Computed values

At the r2SCAN level, Bi substituting for Sn (site 1 of 2) in Ag2Cu3NiSn2 [Amm2] (25% Bi) shows a density of states within about 0.4 eV of the Fermi level of 0.363 states/eV per atom.
At the PBE level, the (100) face of zirconium titanium oxide (ZrTiO4) [C2/m, No. 12] (18.2 Å film) shows an electron affinity of 3.79 eV.
According to PBE+D3(BJ), a sheet of SiS2 [P42/nmc] (1 layer) has a mean electron effective mass of 0.28 m_e.
At the r2SCAN+SOC level, Pt2NiCuAl4 intermetallic [C2, No. 5] shows a density of states within about 0.4 eV of the Fermi level of 0.288 states/eV per atom.
At the PBE level, Zr4Se5S3 [P1] (remark: doubtful: it includes the strain energy of another functional's geometry) shows an energy of mixing from ZrS2 and ZrSe2 in the P21/c structure of 16.10 meV/atom.
Experimentally, GeSe2 (phase not stated) has a formation enthalpy of -93.2 kJ/mol, or -0.32198 eV/atom (298.15 K). At the PBE level, GeSe2 [Fdd2, No. 43] shows a formation energy of -0.27 eV/atom.
At the rVV10 level, the (001) epsilon-Ti2N surface [P42/mnm, No. 136] (4.5 Å film) shows a surface energy of 2.75 J/m2.
At the HSE06 level, Hf3TiS8 [P-3m1] shows a computed smallest direct gap of 1.247 eV.
In the lab, ZnO (P63mc) shows a volume of 11.90 Å³/atom (293 K, diffraction). At the LDA level, B3 ZnO shows a volume of 11.4 Å³/atom.
According to PET-MAD-S 1.6 (machine-learned potential), the (001) face of TiMo intermetallic [P21/m, No. 11] (20.2 Å film) has a surface energy of 2.65 J/m2.
In the lab, PbS (Fm-3m) shows an ionisation energy of 5 eV (photoemission threshold). At the PBEsol level, the (110) face of galena (PbS) (12.5 Å film) shows an ionization energy of 4.56 eV.
According to PBEsol, a neutral N interstitial in Ti2NO [R-3m] (28-atom cell) has a largest shift of a host atom of 0.484 Å.